Computed values

formula & symmetry & functional & volume [Å3/atom] & measured \\
\hline
ZrS2 & P4_2/nmc & optB86b-vdW & 27.7 & - \\
PdBaPo & P6_3/mmc & r2SCAN & 31.3 & - \\
PdLaSb & F-43m & r2SCAN+rVV10 & 26.2 & - \\
CuCoF6 & P-1 & r2SCAN+U & 11.5 & - \\
O3-NaCoO2 & R-3m & r2SCAN & 9.3 & - \\
Re2MoCs2As3 & Amm2 & PBE & 28.2 & - \\
Pd3ZrSi3 & Cmcm & PBE & 15.3 & volume 14.91 Å³/atom (295 K, diffraction) \\
MnBaSbF & R-3m & PBE & 26.1 & - \\
Y2Be2O5 & Pc & r2SCAN & 10.9 & - \\
Mo2CeO7 & I4/mmm & r2SCAN+U & 12.6 & - \\
Ir2SrSb2 & I4/mmm & r2SCAN & 23.6 & - \\
Li5RbSe3 & P-3m1 & r2SCAN & 22.1 & - \\